First-principles data

* tetragonal NbTaTi2N4 (space group I4/mmm, No. 139): DFT-LDA (remark: doubtful: it includes the strain energy of another functional's geometry) enthalpy of formation -1.8 eV per atom
* half-Heusler IrTaGe: AK13 conduction-band effective mass 0.29 m₀
* cubic Sr3PBr3 (space group Pm-3m, No. 221): hybrid DFT (HSE06) enthalpy of formation -2.0 eV per atom
* tetragonal TaHfSi2 (space group P4/mmm, No. 123): DFT (PBEsol) ab-plane ρ × λ 7.268 10⁻¹⁶ Ω m², (ρλ)_c 7.495 10⁻¹⁶ Ω m²
* rhombohedral Cr2Ti3Si2C7 (space group R3m, No. 160): DFT (PBEsol) enthalpy of formation 0.1 eV per atom
* rhombohedral Ga4In3P6As (space group R3m, No. 160), -3% (0001) biaxial strain: hybrid DFT (HSE06) minimum optical phonon frequency ω_min at the Γ point (imaginary modes negative) 35.53 cm-1
* HfSiO4 (space group I41/amd), at 10 GPa: HSE06+BSE EB of the lowest-lying direct exciton 1.005 eV, energy of the lowest optically active exciton 6.467 eV, n_BSE(589 nm) 2.053
* Ba2CdWO6 (space group I4/m): DFT (PBEsol) enthalpy of formation -2.5 eV per atom
* monoclinic ordered Cs0.2K0.8H (space group C2/m, No. 12), -1.5% biaxial strain in (001), no Poisson relaxation: hybrid DFT (HSE06) computed Eg (direct) 3.982 eV
* zinc telluride, uniaxially strained by -2.4% along [110]: RS-DDH computed bandgap 2.0 eV [experiment: unstrained ZnTe (sphalerite, F-43m): band gap = 2.2 eV]
* monoclinic LuHg2AgSe2S2 (space group Cm, No. 8): DFT (r2SCAN) (remark: without LO-TO splitting) highest optical phonon frequency at Γ 292 cm-1
* cubic IrW7 (space group Pm-3, No. 200): DFT (PBEsol) electrical resistivity at 300 K 30 micro-ohm cm
* monoclinic PbSrBa2Se4 (space group P2/m, No. 10): PET-OMat-S (machine-learned potential) (remark: without LO-TO splitting) highest optical phonon frequency at Γ 137 cm-1
* tetragonal Cu2HfSi2 (space group I4/mmm, No. 139): DFT (r2SCAN) mean atomic volume 14 Å3/atom
* triclinic Co2MnS4 (space group P-1, No. 2): DFT (r2SCAN) (remark: not the ground state; doubtful: it relaxed to a cell whose proportions differ from the given one's by over 8%) magnetization M 0.0 μB per atom
* GaAl2N3 (space group I-4m2), -3% biaxial strain in the (001) plane: MS2 computed Eg (direct) 3.593 eV [experiment: GaAl2N3 (alloy, P63mc): band gap = 4.87 eV (film, optical transmittance and reflectance)]